Computed values

1. Hf3N2O3 [Cmcm], external pressure of 4 GPa: PBE mean atomic volume 13.8 Å³/atom
2. lanthanum tantalate (LaTaO4) [P2/c]: PBEsol mean atomic volume 13.5 Å³/atom [measured: LaTaO4 (Cmc21): volume = 13.61 Å³/atom (diffraction)]
3. tungsten disulfide (WS2) [P6_3/mmc], +1.5% equibiaxial strain in (0001): PBE+D3(BJ) lowest optical phonon frequency at Γ (imaginary shown as negative) 29.31 1/cm, average electronic part of the relative permittivity 11.79 [measured: unstrained WS2 (3R, R3m): electronic permittivity = 6.8 (along c, 77 K, derived from reflectance at 0.83 um, liquid-nitrogen temperature)]
4. Mg4TiSnO8 [P2/m]: HSE06 calculated smallest valence-to-conduction band gap at the same k-point 4.507 eV
5. thortveitite-type In2Ge2O7 [C2/m]: GW (G₀W₀@PBE) calculated smallest valence-to-conduction band gap at the same k-point 3.663 eV [measured: band gap = 4.43 eV]
6. Na2Hf2O5 [P4/mmm]: r2SCAN calculated smallest valence-to-conduction band gap at the same k-point 2.894 eV
7. PdTe2 [P-3m1], at 2 GPa: PBE DOS within ~0.2 eV of EF 0.486 states/eV per atom, average Fermi velocity 6.662 10⁵ m/s
8. Co2ZnC [Fm-3m]: PBE DOS within ~0.2 eV of EF 0.721 states/eV per atom, average Fermi velocity 1.723 10⁵ m/s
9. W2Mo2Se7Te [P3m1], +3% biaxial strain in the (0001) plane, other dimensions held: LDA calculated smallest valence-to-conduction band gap at the same k-point 0.923 eV
10. HfSiC2 [P3m1], -1% uniaxial strain along [0001]: r2SCAN CBM effective mass 0.34 m₀
11. ordered Al0.25In0.75P0.25As0.75 [Pm], external pressure of 3 GPa: MACE-MPA-0 (machine-learned potential) mean atomic volume 26.0 Å³/atom
12. GaAl2Sb3 [P3m1], external pressure of 2 GPa: PBEsol volumetric change -3.401 %
13. TiNbN2 [P4/mmm]: PBE mean atomic volume 10.2 Å³/atom
14. FeSbI [Pmn21]: PBEsol+U (remark: doubtful: the gap is so narrow that the bands may be inverted) CBM effective mass 0.54 m₀
15. Ga6S7 [P2_1/m]: PBEsol ΔEf -0.56 eV per atom
16. Cs2MnCuI6 [P-3m1]: PBEsol DOS within ~0.2 eV of EF 0.540 states/eV per atom, degree of spin polarisation around EF 65.25 %, largest on-site spin moment 4.310 μ_B
17. cadmium gallate (CdGa2O4) [R3m], applied [1-100]–[0001] shear of +4.5%: MACE-MPA-0 (machine-learned potential) elastic strain energy 1.995 meV per atom, shear stress 1.135 GPa
18. Ca4Ni6MoO16 [Fmm2]: PBE+U unit-cell parameter a 13.66 angstrom, b-axis length 13.67 angstrom, lattice parameter c 9.678 angstrom
19. KNiTiO4 [Pnma]: PBE+U mean atomic volume 12.7 Å³/atom
20. GaSbSe3, free-standing 2D crystal: PBE (remark: doubtful) CBM depth below vacuum 4.23 eV
21. Nb2Mo2S5Se3, sheet: PBE mean nearest-neighbor separation 2.462 angstrom, thickness t measured between outermost atomic centres 3.471 angstrom, unit-cell parameter a 3.328 angstrom, b-axis length 11.51 angstrom, average distance from the Nb site to its 6 nearest neighbors 2.516 angstrom
22. lanthanum yttrium oxide (LaYO3) [P-3m1], +3% equibiaxial strain in (0001): PET-OMat-S (machine-learned potential) mean atomic volume 15.5 Å³/atom
23. barium monosilicide (BaSi) [Cmcm]: r2SCAN (remark: doubtful) average Fermi velocity 3.293 10⁵ m/s
24. A15 trichromium silicide: PET-OMat-S (machine-learned potential) mean atomic volume 11.5 Å³/atom [measured: volume = 11.81 Å³/atom (diffraction)]
25. vanadium disulfide (VS2), free-standing 2D crystal, +2% in-plane biaxial strain: PBEsol+U ionization potential 6.38 eV
26. GeBi2SeTe3, free-standing 2D crystal: r2SCAN (remark: doubtful) ionization potential 5.34 eV
27. PbSiP2 [P3m1], +1.6% biaxial strain in the (0001) plane, other dimensions held: SevenNet-l3i5+D3(BJ) (machine-learned potential) elastic strain energy 3.589 meV per atom, average of the two in-plane principal stresses (tension taken as positive) 1.419 GPa
28. trigonal GST-147: vdW-DF-cx calculated band-gap energy 0.15 eV [measured: GeSb4Te7 (amorphous): optical gap = 0.5 eV (film, optical transmission)]
29. Li5TaO5 [C2/m]: SevenNet-0 (machine-learned potential) ΔEf -2.37 eV per atom
30. Sr2Cu2CrO5 [Immm]: PBE+U net magnetic moment μ 0.00 μB/atom
31. alpha-quartz-type iron phosphate, under biaxial strain of -1.5% in the (11-20) plane, other dimensions fixed: PBE0 (remark: not the ground state) calculated band-gap energy 4.81 eV
32. ordered Zr0.5Ti0.5PdSn [P-4m2], external pressure of 6 GPa: PBEsol unit-cell parameter a 4.340 angstrom, lattice parameter c 6.140 angstrom, mass density 8.462 g/cm3, mean nearest-neighbor separation 2.649 angstrom, minimum first-shell distance around Zr 2.685 angstrom, distance from zirconium to the furthest atom in its first coordination sphere 2.685 angstrom